{"compound": "monoclinic ordered Ba1.5Sr0.5ZnAsSb", "space_group": "Pm", "method": "DFT (r2SCAN)", "a-axis lattice constant [Å]": 7.899, "cell length b [Å]": 4.590, "length of lattice vector c [Å]": 9.869, "density [g/cc]": 4.949, "mean NN distance [Å]": 2.740, "conventional unit-cell parameter β [°]": 106.3}
{"compound": "AlAs", "system": "shear strain of +4.5% between the [001] and [110] directions", "method": "RS-DDH", "calculated bandgap [eV]": 1.87, "measured": "unstrained AlAs (F-43m): band gap 2.16 eV"}